DFT results

[DFT (r2SCAN)] rhombohedral Al₄In₄NAs₇ in R3m, pressure: 2 GPa: wavenumber of the lowest-lying optical phonon at the Brillouin zone centre (negative if imaginary) = 26.80 cm⁻¹
[DFT (LDA)] hexagonal PdCa₅ in P6̄2m: density of states within about 0.2 eV of the Fermi energy = 0.890 states/eV per atom
[hybrid DFT (HSE06)] BaCaAgAuBi2 in C2/m: calculated bandgap energy = 0.00 eV
[DFT (r2SCAN)] orthorhombic V₅Ge in Cmmm, pressure: 10 GPa: density of states within about 0.2 eV of the Fermi energy = 0.787 states/eV per atom
[GAM] monoclinic AlWSe₄ in C2/m: calculated bandgap energy = 0.00 eV
[OFR2] C40 VSi2 in P6222, +1.2% uniaxial strain along [11-20]: volume = 12.6 Å3/atom [experimental value: unstrained VSi2 (P6422): volume 12.82 Å³/atom (diffraction)]
[HSE06+D3] PdS2Cl6 in P-1: wavenumber of the lowest-lying optical phonon at the Brillouin zone centre (negative if imaginary) = 49.17 cm⁻¹
[rVV10] tetragonal ordered Al₀.₅In₀.₂₅Ga₀.₂₅ in P4/mmm: volume = 20.4 Å3/atom
[DFT (r2SCAN)] tetragonal GeS₂ in I4̄2d, +2.4% biaxial (110) strain at constant perpendicular cell length (remark: without LO-TO splitting): highest Γ-point phonon frequency = 393 cm⁻¹
[hybrid DFT (HSE06)] ZrNiCdAl in P-6m2, on the lattice of ZrNiAuAl: density of states within about 0.2 eV of the Fermi energy = 0.311 states/eV per atom
[LAK] trigonal Sb₃AlN₃P in P3m1, cell parameters taken from In₃AlN₃P: calculated bandgap energy = 0.00 eV
[PET-OMAD-S (machine-learned potential)] orthorhombic MgSrSi in Pnma: volume = 24.7 Å3/atom